Simulation summary

Ba2 Ca1 Pd1 Sr1 (No. 123)
functional: r²SCAN
mean atomic volume: 47.2 Å^3/atom

Sr2CuGa (P21/m)
functional: r²SCAN
mean atomic volume: 29.6 Å^3/atom

Y3IrIn3Si2 (P-62m)
functional: r²SCAN
mean atomic volume: 21.6 Å^3/atom

BaLa4Co5O15 (P-1)
functional: r²SCAN+U
mean atomic volume: 11.8 Å^3/atom

Cu2 F9 K3 Li1 (No. 164)
functional: r²SCAN
mean atomic volume: 12.4 Å^3/atom

Tm1 Zn2 (No. 74)
functional: r²SCAN
mean atomic volume: 18.8 Å^3/atom
expt.: volume 19.50 Å³/atom (diffraction)

IrVTe4 (Pmn21)
functional: r²SCAN+rVV10
mean atomic volume: 25.5 Å^3/atom

Cd1 Cs1 F6 Sc1 (No. 74)
functional: r²SCAN
mean atomic volume: 18.6 Å^3/atom

Ag1 Lu1 O2 (No. 194)
functional: r²SCAN
mean atomic volume: 15.6 Å^3/atom

In5 Ti2 Zr5 (No. 12)
functional: r²SCAN
mean atomic volume: 21.5 Å^3/atom

Cs1 Rb1 S1 Se2 Ti1 (No. 12)
functional: r²SCAN+rVV10
mean atomic volume: 34.5 Å^3/atom

F6 H1 Hg1 Pb1 (No. 1)
functional: r²SCAN
mean atomic volume: 13.9 Å^3/atom

Eu1 F5 Ni1 (No. 15)
functional: r²SCAN+U
mean atomic volume: 14.8 Å^3/atom

Mg15 Zr1 (No. 187)
functional: r²SCAN
mean atomic volume: 22.5 Å^3/atom

Ga2 Mg1 Mn1 O6 (No. 146)
functional: r²SCAN+U
mean atomic volume: 9.6 Å^3/atom

Ba2 Br6 Li1 Na1 (No. 14)
functional: r²SCAN+rVV10
mean atomic volume: 30.0 Å^3/atom

MgNi10P3 (Fm-3m)
functional: r²SCAN
mean atomic volume: 11.8 Å^3/atom

La1 Ni1 Sn3 (No. 31)
functional: r²SCAN
mean atomic volume: 24.3 Å^3/atom

Fe1 Pd4 Pt3 (No. 59)
functional: r²SCAN
mean atomic volume: 14.8 Å^3/atom

Ga1 Mg14 Sn1 (No. 123)
functional: r²SCAN
mean atomic volume: 22.0 Å^3/atom

Nb1 Ru3 Ti4 (No. 47)
functional: r²SCAN
mean atomic volume: 15.1 Å^3/atom

Cs3 F8 Re1 (No. 186)
functional: r²SCAN
mean atomic volume: 20.0 Å^3/atom

As1 Rb2 Tl1 (No. 11)
functional: r²SCAN+rVV10
mean atomic volume: 38.6 Å^3/atom

RhAgZn2 (P4/mmm)
functional: r²SCAN
mean atomic volume: 14.4 Å^3/atom